DFT results

## Al4P3As in Pm, neutral native P interstitial, 32-atom cell
WC results
remark: doubtful
net spin moment of the cell: 0.332 μB
largest spin moment on one atom: 0.084 μB

## PbSnSeTe in R3m
HSE06@PBE results
calculated band gap: 0.15 eV

## TaNb3Ru4 (010) surface in Cmmm, 6.0 Å film
PBE results
work function: 4.42 eV

## InGaAl2N4 in P-42m, neutral In vacancy, 64-atom cell
r²SCAN+rVV10 results
net spin moment of the cell: 3 μB
largest spin moment on one atom: 0.504 μB

## Al2InGaP3As in Cm, Zn at the Al position (next to 2 As and 2 P), 1 in 12
PBE results
remark: doubtful
substitution energy: 1.28 eV

## spinel tricobalt tetrasulfide, P at the S position, 12.5% P
r²SCAN results
lattice constant a: 9.249 Å
mean distance from the doped site to its 4 nearest neighbours: 2.214 Å
change in volume per atom: -0.146 %

## PtAs (11-20) surface in P6_3/mmc, 7.8 Å film
PBEsol results
mean distance to the nearest neighbour: 2.478 Å
distance between the film's outermost nuclei: 6.926 Å
shortest distance between two atoms: 2.473 Å

## orthorhombic germanium selenide, two-dimensional (2D) nanosheet, 4 layers
HSE06@PBE results
calculated band gap: 1.31 eV
measured: GeSe (Pnma): band gap 1.26 eV (nanostructure, 4 layers, diffuse reflectance)

## KScBr4 (010) surface in Cmmm, 5.3 Å film
PBE results
mean distance to the nearest neighbour: 2.762 Å
distance between the film's outermost nuclei: 3.576 Å
shortest distance between two atoms: 2.645 Å

## Zn6MoWN8 in Pm
r²SCAN results
density: 6.674 g/cm³
mean distance to the nearest neighbour: 1.928 Å
lattice constant a: 5.311 Å
lattice constant b: 6.515 Å
lattice constant c: 5.639 Å
β of the conventional cell: 90.03 °

## dihafnium sulfide (Hf2S) in P6_3/mmc, neutral Hf vacancy, 24-atom cell, S-rich
rSCAN results
remark: doubtful: it includes the strain energy of another functional's geometry
defect formation energy: 1.25 eV

## Sn3Ge3P2N6 in P-6
PBEsol results
volume: 17.4 Å³/atom

## InAlO3 in R32
r²SCAN results
mean electron mass: 0.29 m_e

## SnPb2CGe2 in I-4m2, (100) surface, 4.2 Å film
PBEsol results
surface energy: 0.54 J/m2

## chalcopyrite copper aluminum disulfide (110) surface, 3.8 Å film
PBE+D3 results
ionization energy: 5.91 eV

## SnSSe in P6_3mc, two-dimensional (2D) nanosheet, 1 layer
MS2 results
remark: doubtful
electron affinity: 5.27 eV

## lutetium tantalate (LuTaO4) in P2/c
PBE results
energy of formation: -3.21 eV/atom

## GaVC2 (11-20) surface in R3m, 9.9 Å film
PBEsol results
mean distance to the nearest neighbour: 1.883 Å
distance between the film's outermost nuclei: 8.366 Å
shortest distance between two atoms: 1.774 Å

## CaAg (100) surface in Cmcm, 8.1 Å film
PBEsol results
density of states within about 0.2 eV of the Fermi level: 0.593 states/eV per atom

## Si3C, (11-20)-oriented film, about 8 Å thick, with Sn for the outermost Si
PBE results
work function: 3.96 eV

## TaNb3Se16I2 in I222
PBEsol results
mean distance from Nb to its 8 nearest neighbours: 2.648 Å

## rock-salt lead selenide, Bi at the Se position, 1 in 16
MACE-MPA-0 (machine-learned potential) results
substitution energy: 1.81 eV

## SnGeSi in P3m1, neutral Ge vacancy (next to 3 Ge and 1 Si), 36-atom cell
PBE results
remark: doubtful
net spin moment of the cell: 0.437 μB
largest spin moment on one atom: 0.044 μB

## Ag2CuAl in P3m1
EAM (force field) results
elastic constant C44: 28.21 GPa

## HfZrS4 in C2/m
PET-OMat-S+D3(BJ) (machine-learned potential) results
volume: 21.7 Å³/atom

## In2AlSb3 (11-20) surface in P3m1, 6.8 Å film
PBE results
remark: doubtful: it includes the strain energy of another functional's geometry
surface energy: 0.43 J/m2

## Nb2CN in Imm2
LDA results
density of states within about 0.4 eV of the Fermi level: 0.512 states/eV per atom

## Mo2CrN3 in P-6m2, neutral Mo vacancy, 24-atom cell, from the pure elements
MACE-MPA-0 (machine-learned potential) results
defect formation energy: 0.93 eV

## α-tungsten (111) surface, 7.3 Å film
WC results
density of states within about 0.2 eV of the Fermi level: 0.870 states/eV per atom

## SnSi2C3 in Cm
PW91 results
calculated widest gap near the Fermi level: 0.948 eV
calculated gap between filled and empty levels: 0.948 eV

## monoclinic HfO2 in P21/c, (010) surface, 7.7 Å film
PBEsol results
remark: doubtful: the cell's symmetry or starting geometry may have kept it from a lower structure
ionization energy: 3.72 eV

## TeSe in C2, neutral O interstitial defect, 36-atom cell
HSEsol results
calculated widest gap near the Fermi level: 0.966 eV
calculated gap between filled and empty levels: 0.966 eV
measured: undoped Se0.5Te0.5 (alloy, P3121): optical gap 0.75 eV (approximate, nominal composition, optical absorption)